Calculated properties

When Bi4As2Te3 (space group P-3m1) is calculated with MS2 (remark: doubtful: it includes the strain energy of another functional's geometry), the formation energy is -0.10 eV per atom.
We ran r2SCAN+D3(BJ) on In2SSeTe (space group Pm) and found that its V/N is 28.7 Å³/atom.
When rock-salt CoO (space group Fm-3m) (-1.6% biaxial strain in the (110) plane) is calculated with PBEsol (remark: not the ground state), the V/N is 9.0 Å³/atom. Experiment gives unstrained CoO (Fm-3m) a volume of 9.68 Å³/atom (diffraction).
We ran WC on intermetallic Y4PtAl3 (space group Pmm2) ((010) in-plane biaxial strain of -4.5%) and found that its electronic density of states near the Fermi level (within about 0.2 eV) is 0.859 states/eV per atom.
When ordered Si0.5Ge0.5 (space group P3m1) is calculated with PBEsol, the conduction-band effective mass is 0.27 m_0.
When intermetallic Pt2Ag (space group I4/mmm) is calculated with EAM (force field), the compression modulus is 181 GPa.
We ran PBEsol on Ba2La2O5 (barium lanthanum oxide) (space group P21/c) ((001) in-plane biaxial strain of +1.5%) (remark: doubtful) and found that its conduction-band effective mass is 0.71 m_0.
We ran MACE-MPA-0+D3(BJ) (machine-learned potential) on Pb3Ti2O5F4 (space group I4/mmm) (at 16 GPa) and found that its V/N is 11.7 Å³/atom.